compound	space group	theory	remark	result	expt.
CuRu3	R-3m	SevenNet-l3i5 (machine-learned potential)	-	G_VRH 79.10 GPa; E_Hill 218.0 GPa; C11 407.1 GPa; C12 234.7 GPa; C13 235.2 GPa; C33 458.5 GPa	-
Rh6GeSi	P4/mmm	PET-OMat-S (machine-learned potential)	-	G_VRH 81.88 GPa; E_Hill 218.8 GPa; C11 290.7 GPa; C12 178.1 GPa; C13 194.7 GPa; C33 287.3 GPa	-
Hg2ZnSe3	I-4m2	PET-OMat-S+D3(BJ) (machine-learned potential)	-	G_VRH 16.65 GPa; E_Hill 45.13 GPa; C11 78.80 GPa; C12 29.30 GPa; C13 46.34 GPa; C33 66.29 GPa	-
MgZnGe2O6	Pmc21	SevenNet-l3i5+D3(BJ) (machine-learned potential)	-	G_VRH 103.4 GPa; E_Hill 265.3 GPa; Poisson's ratio from the Hill-averaged bulk and shear moduli 0.283; longitudinal wave velocity of the polycrystalline aggregate 7.659 km s⁻¹; isotropic aggregate VS 4.216 km s⁻¹; Debye temperature from elastic constants 661.9 K	-
PbSi7C8	P3m1	SevenNet-0 (machine-learned potential)	-	G_VRH 102.0 GPa; E_Hill 256.5 GPa; C11 322.1 GPa; C12 117.1 GPa; C13 88.61 GPa; C33 350.6 GPa	-
antifluorite magnesium silicide	-	GGA-PBEsol	-	G_VRH 46.24 GPa; E_Hill 108.9 GPa; C11 118.9 GPa; C12 24.90 GPa; C44 45.75 GPa; Poisson's ratio from the Hill-averaged bulk and shear moduli 0.177	shear modulus = 47.6 GPa (Voigt average from measured stiffnesses), Young's modulus = 117 GPa, C11 = 121 GPa (single crystal, 298 K, adiabatic), C12 = 22 GPa, C44 = 46.4 GPa, Poisson's ratio = 0.18
ordered Ga0.25Sc0.5In0.25N	P4/mmm	GGA-PBEsol	-	G_VRH 127.8 GPa; E_Hill 315.9 GPa; C11 351.4 GPa; C12 125.4 GPa; C13 130.8 GPa; C33 320.8 GPa	-
MgCo7O8	P3m1	SevenNet-0 (machine-learned potential)	not the ground state	G_VRH 24.30 GPa; E_Hill 67.54 GPa; C11 139.4 GPa; C12 92.20 GPa; C13 80.57 GPa; C33 134.4 GPa	-
ordered ZnS0.25Te0.75	Pmm2	Stillinger-Weber (force field)	-	G_VRH 27.87 GPa; E_Hill 74.19 GPa; Poisson's ratio from the Hill-averaged bulk and shear moduli 0.331; longitudinal wave velocity of the polycrystalline aggregate 4.531 km s⁻¹; isotropic aggregate VS 2.278 km s⁻¹; Debye temperature from elastic constants 256.3 K	-
BaPd2PAs	P4mm	SevenNet-l3i5 (machine-learned potential)	-	G_VRH 22.71 GPa; E_Hill 60.46 GPa; C11 122.3 GPa; C12 12.36 GPa; C13 45.42 GPa; C33 86.20 GPa	-
ZnSnS2	R-3m	WC	-	G_VRH 29.09 GPa; E_Hill 77.75 GPa; C11 108.5 GPa; C12 60.70 GPa; C13 64.70 GPa; C33 117.0 GPa	-
Ti2NbGe6	C222	PET-OMat-S (machine-learned potential)	-	G_VRH 77.62 GPa; E_Hill 192.0 GPa; Poisson's ratio from the Hill-averaged bulk and shear moduli 0.237; longitudinal wave velocity of the polycrystalline aggregate 5.641 km s⁻¹; isotropic aggregate VS 3.311 km s⁻¹; Debye temperature from elastic constants 431.2 K	-
SrCaZr2O6	Imm2	rigid-ion Morse (force field)	-	G_VRH 89.06 GPa; E_Hill 228.3 GPa; Poisson's ratio from the Hill-averaged bulk and shear moduli 0.282; longitudinal wave velocity of the polycrystalline aggregate 7.696 km s⁻¹; isotropic aggregate VS 4.242 km s⁻¹; Debye temperature from elastic constants 589.3 K	-
In4B3P7	R3m	PET-MAD-S 1.6 (machine-learned potential)	-	G_VRH 40.37 GPa; E_Hill 104.5 GPa; C11 122.3 GPa; C12 50.64 GPa; C13 55.59 GPa; C33 222.4 GPa	-
zinc-blende GaSb	F-43m	GGA-PBE	-	G_VRH 28.90 GPa; E_Hill 71.60 GPa; C11 73.35 GPa; C12 31.81 GPa; C44 36.06 GPa; Poisson's ratio from the Hill-averaged bulk and shear moduli 0.239	shear modulus = 34 GPa (polycrystal, 298 K), Young's modulus = 88 GPa (zincblende, isotropic polycrystal average), C11 = 88.39 GPa (single crystal, 298 K), C12 = 41.43 GPa (zinc blende), C44 = 43.2 GPa (zinc blende, 300 K), Poisson's ratio = 0.3 (sphalerite)
Rb2LiTe3	Cmcm	PET-OMat-S (machine-learned potential)	-	G_VRH 8.04 GPa; E_Hill 20.12 GPa	-
La2Ir2Ga3Sb3	Cm	PET-MAD-S 1.6 (machine-learned potential)	-	G_VRH 28.80 GPa; E_Hill 77.67 GPa	-
Ru3SiGe4	P3m1	PET-MAD-S 1.6 (machine-learned potential)	-	G_VRH 36.88 GPa; E_Hill 100.4 GPa; C11 167.4 GPa; C12 88.48 GPa; C13 90.25 GPa; C33 218.9 GPa	-
Sr2TaSnO6	P4/mmm	MACE-MPA-0 (machine-learned potential)	-	G_VRH 68.88 GPa; E_Hill 165.5 GPa; C11 235.1 GPa; C12 39.90 GPa; C13 27.95 GPa; C33 178.6 GPa	-
In3Ga2N5	Cm	GFN1-xTB (tight binding)	-	G_VRH 37.99 GPa; E_Hill 99.16 GPa; Poisson's ratio from the Hill-averaged bulk and shear moduli 0.305; Vickers hardness predicted by an empirical model 5.737 GPa; longitudinal wave velocity of the polycrystalline aggregate 4.748 km s⁻¹; isotropic aggregate VS 2.515 km s⁻¹	-
Ta5AlC6	Pmmm	PET-MAD-S 1.6 (machine-learned potential)	-	G_VRH 173.3 GPa; E_Hill 429.4 GPa	-
MnZnTi2O6	R3	MACE-MPA-0 (machine-learned potential)	-	G_VRH 57.13 GPa; E_Hill 154.6 GPa; C11 300.5 GPa; C12 151.3 GPa; C13 108.0 GPa; C33 253.7 GPa	-
zinc blende Si0.5Ge0.5	-	Tersoff (force field)	-	G_VRH 56.96 GPa; E_Hill 140.1 GPa; structural energy difference relative to the R-3m form 2.24 meV per atom	-
rutile hafnium oxide	-	BLYP	-	G_VRH 99.40 GPa; E_Hill 255.6 GPa; C11 255.1 GPa; C12 174.4 GPa; C13 130.3 GPa	HfO2 (P21/c): shear modulus = 109.2 GPa (powder, sonic resonance at room temperature); HfO2 (monoclinic, P21/c): Young's modulus = 246 GPa (ceramic, 298 K)